DFT results

DFT-PBE predicts that Se (space group P-3m1) has a calculated bandgap energy of 0.32 eV. As measured, Se (grey selenium) has a band gap of 1.8 eV (300 K).
DFT-r2SCAN predicts that orthorhombic NiPtTe (space group Pnma) has a modulus of rigidity (G) of 34 GPa and a modulus of elasticity of 95 GPa.
HSE06+D3 predicts that matlockite-type PbIF has a formation energy per atom of -1.55 eV atom⁻¹.
DFT-r2SCAN gives rhombohedral MgVO2 (space group R-3m) a largest site-resolved magnetic moment of 2.08 μ_B, a magnetisation μ0M of 0.00 T and an energy by which FM order is favored over the best competing order of -343 meV per magnetic atom.
DFT-PBE predicts that La4Mn3I (space group Im-3m) has a largest site-resolved magnetic moment of 3.78 μ_B, a magnetisation μ0M of 0.48 T, an abs((N_↑ − N_↓)/(N_↑ + N_↓)) at EF of 55 % and an energy by which FM order is favored over the best competing order of 40.5 meV per magnetic atom.
r2SCAN+rVV10 predicts that monoclinic NaCuFe2S4 (space group Cm) has a density of 3.18 g/cc and an energy of cohesion of 4.08 eV atom⁻¹.
DFT-r2SCAN predicts that monoclinic Cs2PaF7 (space group C2/c) has a volume of 18.4 Å^3/atom. When it is measured, the volume is 18.07 Å³/atom (100 K, diffraction).
DFT-r2SCAN predicts that GdFeSi (space group P4/nmm) has a bulk modulus B of 83 GPa.